Calculated properties

GFN1-xTB (tight binding) predicts that Ga5P2As2Sb (R3m) has a volume of 24 Å³/atom.
PET-OMat-S (machine-learned potential) predicts that TaIrGe (P-62m) has a volume of 16 Å³/atom.
SOGGA predicts that ScAu5Si (P4/mmm) has a volume of 17 Å³/atom.
DFT-HSE06 gives YB (Cmcm) a volume of 18 Å³/atom.
DFT-HSE06 gives GaMoW (I4mm) a volume of 15 Å³/atom.
PET-OMat-S (machine-learned potential) gives YRu2GeSi (I4mm) a volume of 17 Å³/atom.
PET-OMat-S (machine-learned potential) predicts that HfZnN2 (R-3m) has a volume of 14 Å³/atom.
r2SCAN+D4+SOC gives Cd3HgSTe3 (P3m1) a volume of 32 Å³/atom.
DFT (LDA) predicts that RuTa2 (I4/mmm) has a volume of 16 Å³/atom.
DFT-r2SCAN gives BaAs3 (C2/m) (+1.6% biaxial strain in the (001) plane) a volume of 29 Å³/atom.
DFT-r2SCAN gives Ta (Im-3m) (+2% [001] uniaxial strain) a volume of 18 Å³/atom. As measured, unstrained Ta (Im-3m) has a volume of 18.06 Å³/atom (diffraction).
DFT (LDA) predicts that InHF2 (C2/m) has a volume of 17 Å³/atom.
DFT-r2SCAN predicts that Pb3SiO8 (Immm) has a volume of 12 Å³/atom.
DFT-r2SCAN gives GaInSb2O8 (P-1) a volume of 12 Å³/atom.
DFT-r2SCAN gives CuNa5O4 (C2/m) a volume of 14 Å³/atom.
r2SCAN+D4 predicts that C4O6 (P21/c) (external pressure of 2 GPa) has a volume of 10 Å³/atom.
DFT-HSE06 gives Cs2K2AuCl3 (P4/mmm) a volume of 40 Å³/atom.
PET-OMat-S (machine-learned potential) gives V2BiYO8 (I-4m2) a volume of 14 Å³/atom.
LC-ωPBE+SOC gives TlAsSe2 (R3m) a volume of 26 Å³/atom. As measured, TlAsSe2 (P21/c) has a volume of 27.29 Å³/atom (293 K, diffraction).
optB88-vdW gives CuLuS2 (P-421m) (remark: doubtful: the cell isn't fully relaxed) a volume of 20 Å³/atom. In experiments on CuLuS2 (Pnma), the volume is 20.06 Å³/atom (diffraction).
SevenNet-l3i5 (machine-learned potential) gives Sn2TiBa3O9 (P-3m1) a volume of 14 Å³/atom.
TM predicts that BaPbF6 (R-3m) has a volume of 16 Å³/atom. In experiments on BaPbF6 (R-3m), the volume is 15.08 Å³/atom (diffraction).
DFT-r2SCAN gives Cs2TeO4 (I4/mmm) a volume of 18 Å³/atom.
SevenNet-0 (machine-learned potential) gives AlFeCo2 (Fm-3m) (-0.75% [111] uniaxial strain) a volume of 12 Å³/atom.
r2SCAN50 predicts that NaGdSe2 (R-3m) has a volume of 26 Å³/atom.
vdW-DF3-opt2 predicts that Sn3NO4F3 (R3) (external pressure of 5 GPa) has a volume of 14 Å³/atom.
SevenNet-l3i5 (machine-learned potential) gives monoclinic Ga2O3 (biaxially strained by +2% in the (001) plane) a volume of 11 Å³/atom. In experiments on unstrained Ga2O3 (C2/m), the volume is 10.44 Å³/atom (273 K, diffraction).
DFT-PBEsol predicts that YScMg (I4mm) has a volume of 26 Å³/atom.
PET-OMat-S+D3(BJ) (machine-learned potential) predicts that cubic AlSb (biaxially strained by -1% in the (111) plane) has a volume of 29 Å³/atom. Experimentally, unstrained AlSb (F-43m) has a volume of 28.86 Å³/atom (diffraction).
PBE0 gives K2NiF4-type Rb2MgF4 (I4/mmm) a volume of 17 Å³/atom.
DFT (LDA) predicts that TiCsO6Cl (P312) has a volume of 15 Å³/atom.
HSE12s predicts that MnCo2Sn (Fm-3m) (remark: doubtful) has a volume of 16 Å³/atom. In the lab, MnCo2Sn (Fm-3m) shows a volume of 13.57 Å³/atom (diffraction).